Computed values

[HSEsol] MgIn2S4 (Imma): incompressibility = 80 GPa
[vdW-DF2] rock-salt CaTe (Fm-3m): incompressibility = 35 GPa [experiment: bulk modulus = 42 GPa (rock-salt)]
[vdW-DF3-opt2, Reuss's bound, as under hydrostatic pressure] monoclinic zirconia: incompressibility = 151 GPa [experiment: bulk modulus = 159 GPa (powder, 298 K, synchrotron X-ray diffraction under hydrostatic pressure)]
[HSEsol, Reuss's bound, as under hydrostatic pressure] α-tin selenide (Pnma): incompressibility = 33 GPa [experiment: bulk modulus = 39.8 GPa (GeS-type orthorhombic (Phase I), powder, 300 K, EOS fit to synchrotron XRD P-V data)]
[MS2, Reuss's bound, as under hydrostatic pressure] A-lanthanum oxide: incompressibility = 116 GPa [experiment: bulk modulus = 113 GPa (powder, high-pressure equation of state)]
[MS2] CsCl-type AgMg: incompressibility = 73 GPa [experiment: bulk modulus = 64.8 GPa (beta', single crystal, 350 K, from single-crystal elastic constants)]
[r²SCAN0] FeGeO₆H₆ (P1): incompressibility = 86 GPa [experiment: FeGeO6H6 (tetragonal stottite, P42/n): bulk modulus = 78.4 GPa (single crystal, 300 K, high-pressure single-crystal X-ray diffraction)]
[DFT (LDA)] Ti₅Si₃ (pentatitanium trisilicide) (P6₃/mcm): incompressibility = 157 GPa [experiment: bulk modulus = 140 GPa (single crystal, Hill average of elastic constants measured by resonance)]